Calculated properties

Compound & Symmetry & Case & experimental value & Theory & Remark & Result \\
\hline
CsBeI3 & R3m & - & - & HSE & - & calculated least direct gap 4.55 eV \\
NaPd₃H₄ & P-43m & - & - & r²SCAN & - & net magnetic moment 0.00 μB/atom \\
NbB2 & I41/amd & - & - & PBEsol, Reuss's bound at 300 K & - & Reuss bulk modulus at 300 K by PBEsol 293 GPa \\
BaHg₂ & Imma & - & - & r2SCAN+rVV10 & - & width of the hyperbolic range of photon energy 0.00 eV; chroma C* 8; lightness L* 79; redness a* 0.00; yellowness b* 8; least plasma energy over polarisations 3.07 eV \\
TlScO₂ & P6₃/mmc & - & - & r²SCAN & - & density 8.03 g/cm³; energy above competing phases 101 meV/atom; cohesive energy 5.51 eV/atom \\
Tl₄As₂O₇ & P-3m1 & - & - & r²SCAN & - & mean electron effective mass 0.46 m_e \\
Li2CaMgCl6 & C2/c & - & - & r2SCAN, of the electrons alone, at long wavelengths & - & refractive index 1.612; birefringence 0.025 \\
BaTeO3 & R3c & - & - & r²SCAN & - & net magnetic moment 0.00 μB/atom \\
Al₃B₄N & Cm & - & - & PBEsol, fully quasi-harmonic & - & mean linear thermal expansion at 300 K in the full quasi-harmonic approximation by PBEsol 5.6 10⁻⁶/K \\
ThCoBi & F-43m & - & - & r2SCAN+rVV10 & - & density-of-states mass of the electrons 1.92 mₑ; electron mass in the lightest direction 0.49 mₑ; electron mass in the heaviest direction 0.49 mₑ; electrons' distance to the next band at their edge 1.53 eV; density-of-states mass of the holes 5.37 mₑ; hole mass in the lightest direction 1.29 mₑ \\
RbSmTe₂ & R-3m & - & - & the Hubbard-I limit (on PBEsol, with multiplets scaled to measurement) & - & f ion's valence in the Hubbard-I limit 3; energy to bring an electron from the filled bands into the f shell, in the Hubbard-I limit 1.6 eV \\
Cr2Se2IBr & Ama2 & - & - & HSE & - & calculated band gap 0.60 eV \\
BaMgH₂F₂ & Cmc2₁ & - & - & r2SCAN+rVV10 & - & shear modulus 31.1 GPa; Young's modulus 76.7 GPa \\
montroydite (HgO) & Pnma & - & refractive index 2.37 (yellow), size of the birefringence 0.28 (montroydite, at 671 nm, greatest minus least index, Li light) & r2SCAN, of the electrons alone, at long wavelengths & - & refractive index 2.357; birefringence 0.463 \\
Li₂GeS₃ & Cmc2₁ & - & - & r²SCAN & - & static dielectric constant 7.0 \\
half-Heusler NiZnSb & - & - & - & r2SCAN, for the best-conducting or the mean polarisation & above a zero of ε1 at 1.66 eV that is too damped to count & energy of the lowest plasmon for the best-conducting or the mean polarisation 15.92 eV \\
RhIrGa₂ & Fm-3m & - & - & GGA-PBEsol & - & resistivity at 300 K of a square wire 8 nm wide 38.9 μΩ cm \\
Mo₃O₆(BO₃)₂ & P31m & - & - & r²SCAN & - & density 3.35 g/cm³; energy above competing phases 64 meV/atom; cohesive energy 5.87 eV/atom \\
Li₂CoRhS₄ & P-3m1 & - & - & HSE & - & calculated band gap 1.74 eV \\
CsBi₂ClF₆ & Amm2 & - & - & r2SCAN+rVV10 & - & formation energy -2.57 eV/atom \\
Cs3H(SH)2 & P4/n & - & - & r2SCAN+rVV10 & - & formation energy -0.80 eV/atom \\
Sr₃BP₃ & P6₃/m & - & - & r²SCAN & - & net magnetic moment 0.00 μB/atom \\
Cd₂SnSiAs₄ & I-4 & temperature: 300, grain: 50 & - & Boltzmann equation in PET-MAD (on a structure that the potential relaxed and DFT didn't) & - & free path beyond which half of the heat is carried at 300 K by the Boltzmann equation in a learned potential 206.1 nm; mean lattice thermal conductivity in grains of 50 nm at 300 K by the Boltzmann equation in a learned potential 2.1 W/(m K) \\
LuRu & Pm-3m & - & - & r²SCAN & - & density 12.61 g/cm³; cohesive energy 5.76 eV/atom; states at Fermi level 0.79 per eV per atom \\
cubic ZnIn₂S₄ & - & - & - & DD-r2SCANH with spin-orbit coupling & - & excess of the least direct gap over the band gap by DD-r2SCANH 0.10 eV \\
HfTa4N3 & R-3m & - & - & GGA-PBE & - & formation energy -1.00 eV/atom \\
Tl₂MnReCl₆ & I4/m & - & - & r2SCAN+rVV10 & the magnetic order is undecided & net magnetic moment 0.60 μB/atom \\
Ca2AlTaO6 & R-3 & - & - & DD-r2SCANH with spin-orbit coupling & - & calculated band gap 6.80 eV \\
Li₄TcO₅ & I4/m & - & - & HSE & - & density 3.98 g/cm³ \\
MgIr₃Al₂ & Cmmm & - & - & r²SCAN & - & volume 13.7 Å³/atom \\
Ca₅Si₂N₆ & C2/m & - & - & r²SCAN & - & mean electron effective mass 0.98 m_e \\
NaAcTe2 & R-3m & element: Na & - & r2SCAN, harmonic & - & root-mean-square displacement of Na along one axis at 298 K by r2SCAN 0.181 Å \\